Simulation summary

| Crystal | Symmetry | Case | measured | Theory | Remark | Result |
|---|---|---|---|---|---|---|
| Rh<sub>2</sub>YCa | Fm-3m, #225 | - | - | DFT (r2SCAN) | - | electron-phonon interaction constant lambda 0.111; electronic MFP λ<sub>e</sub> (T = 300 K) 34.25 nm |
| TiTaC | Cm, #8 | - | - | DFT (PBEsol) | - | B<sub>0</sub> 232 GPa |
| CdBaOPo | P6<sub>3</sub>mc, #186 | +2.25% biaxial strain in the (10-10) plane | - | DD-RSH-CAM | doubtful: the k-mesh, or the interpolation on it, may be too coarse | computed minimum direct energy gap 1.286 eV |
| MgNaP | R-3m, #166 | - | - | DFT (PBEsol) | without LO-TO splitting | top zone-centre optical mode 322 cm⁻¹ |
| HgMgSiGeP<sub>4</sub> | I-4, #82 | - | - | DFT (r2SCAN) | - | hole effective mass (harmonic mean over directions) 0.300 m_0; ω<sub>max</sub>(Γ) of the simulation cell 470.3 cm⁻¹; energy of mixing ΔE<sub>mix</sub> (reference states: MgHgSi<sub>2</sub>P<sub>4</sub> and MgHgGe<sub>2</sub>P<sub>4</sub>, both in space group I-4) -0.517 meV atom⁻¹ |
| Ag<sub>2</sub>MgSrSi<sub>2</sub> | P-3m1, #164 | - | - | PET-OMAD-S (machine-learned potential) | - | frequency of the lowest Γ-point optical mode (negative values denote imaginary frequencies) 72.97 cm⁻¹ |
| MgHg2Pb2S5 | Imm2 | - | - | DFT (PBEsol) | - | hole effective mass (harmonic mean over directions) 0.880 m_0 |
| ZrMn2O6 | P-31m | at 7.5 GPa | - | r2SCAN+rVV10 | not the ground state | cell volume per atom 10.0 Å³ per atom |
| Al<sub>4</sub>InP<sub>2</sub>N<sub>3</sub> | R3m, #160 | - | - | DFT (PBEsol) | without LO-TO splitting | top zone-centre optical mode 734 cm⁻¹ |
| hafnium germanate | Pmmm, #47 | - | HfGeO4 (I41/a): volume = 10.34 Å³/atom (diffraction) | DFT-LDA | - | cell volume per atom 10.9 Å³ per atom |
| IrTeS<sub>2</sub> | C2/m, #12 | - | - | PET-OMAD-S (machine-learned potential) | - | cell volume per atom 21.1 Å³ per atom |
| Y2CuZnSb2O2 | P-4m2 | - | - | DFT (PBEsol) | without LO-TO splitting | top zone-centre optical mode 502 cm⁻¹ |
| zinc-blende ZnO | - | -2.4% uniaxial strain along [110] | ZnO (P63mc): highest zone-centre phonon = 552 cm⁻¹ (the silent B1 mode, at 10 K, by inelastic neutron scattering, on a single crystal) | DFT (PBEsol) | without LO-TO splitting | top zone-centre optical mode 403 cm⁻¹ |
| Nb<sub>2</sub>BaNaO<sub>6</sub> | P4/mmm, #123 | - | - | BEEF-vdW | - | cell volume per atom 13.4 Å³ per atom |
| AlGa<sub>2</sub>N<sub>3</sub> | P-3m1, #164 | - | - | DFT (PBEsol) | - | Voigt–Reuss–Hill shear modulus 169.6 GPa; Hill Young's modulus E<sub>H</sub> 412.7 GPa; C<sub>11</sub> 521.8 GPa; C<sub>12</sub> 126.2 GPa; C<sub>13</sub> 81.67 GPa |
| ZnTe | P63mc | - | - | DFT (PBEsol) | - | frequency of the lowest Γ-point optical mode (negative values denote imaginary frequencies) 25.95 cm⁻¹ |
| LuTaN2 | P63/mmc | - | - | PET-MAD-S 1.6 (machine-learned potential) | - | B<sub>0</sub> 245 GPa |
| KInO2 | P63/mmc | - | - | SevenNet-0 (machine-learned potential) | - | frequency of the lowest Γ-point optical mode (negative values denote imaginary frequencies) 45.42 cm⁻¹ |
| MgCs<sub>2</sub>GeTe<sub>4</sub> | I-42m, #121 | - | - | PET-OMAD-S (machine-learned potential) | - | Voigt–Reuss–Hill shear modulus 9.18 GPa; Hill Young's modulus E<sub>H</sub> 23.44 GPa; C<sub>11</sub> 30.30 GPa; C<sub>12</sub> 10.86 GPa; C<sub>13</sub> 7.64 GPa; C<sub>33</sub> 46.32 GPa |
| Os<sub>3</sub>Nb | Pm-3m, #221 | - | - | MACE-MPA-0 (machine-learned potential) | without LO-TO splitting | top zone-centre optical mode 147 cm⁻¹ |
| carbon | Fd-3m, #227 | +1.5% biaxial strain in the (110) plane | unstrained C (Fd-3m): volume = 5.67 Å³/atom (diffraction) | DFT-LDA | - | cell volume per atom 5.7 Å³ per atom |
| RuAl2 | I4/mmm | +2.25% uniaxial strain along [001] | - | DFT (PBEsol) | without LO-TO splitting | top zone-centre optical mode 436 cm⁻¹ |
| Mg2AsN3 | Cmc21 | - | - | DFT (r2SCAN) | - | hole effective mass (harmonic mean over directions) 1.316 m_0 |
| BiLiSr | P-6m2, #187 | - | - | DFT (PBEsol) | - | frequency of the lowest Γ-point optical mode (negative values denote imaginary frequencies) 74.48 cm⁻¹ |
| FeB | Cmcm | +2.4% biaxial strain in the (001) plane | FeB (Cmcm): a = 2.951, b = 7.564, c = 2.953 Å (powder, X-ray diffraction, on the paper's own axes); unstrained FeB (Pnma): density = 6.75 g/cm³ | DFT (r2SCAN) | - | cell parameter a 2.976 Å; b 7.776 Å; cell parameter along the c axis 2.882 Å; crystal density 6.639 g/cm^3; mean nearest-neighbor separation 1.965 Å; d<sub>min</sub>(Fe–first shell) 2.162 Å |
| Sn<sub>5</sub>Si<sub>2</sub>C | P3m1, #156 | at 2 GPa | - | PET-OMAD-S (machine-learned potential) | - | frequency of the lowest Γ-point optical mode (negative values denote imaginary frequencies) 18.42 cm⁻¹ |
| Pd<sub>3</sub>Ni<sub>3</sub>Ti<sub>2</sub> | C222, #21 | - | - | PET-OMat-S (machine-learned potential) | - | formation energy -0.49 eV per atom |
| RuLiCl<sub>6</sub> | P-1, #2 | - | - | DFT (r2SCAN) | - | B<sub>0</sub> 19 GPa |
| wurtzite BP | P63mc | +0.8% uniaxial strain along [0001] | unstrained BP (F-43m): volume = 11.68 Å³/atom (diffraction) | PET-OMAD-S+D3(BJ) (machine-learned potential) | - | cell volume per atom 11.4 Å³ per atom |
| TaLaCa<sub>2</sub>O<sub>6</sub> | R-3, #148 | at 20 GPa | - | hybrid DFT (HSE06) | - | cell volume per atom 12.8 Å³ per atom |
| GaTi<sub>3</sub> | Pm-3m, #221 | - | - | HISS | - | computed electronic band gap 0.00 eV |
| Pd<sub>8</sub>B<sub>3</sub>C | P422, #89 | - | - | DFT (r2SCAN) | - | frequency of the lowest Γ-point optical mode (negative values denote imaginary frequencies) -177.2 cm⁻¹ |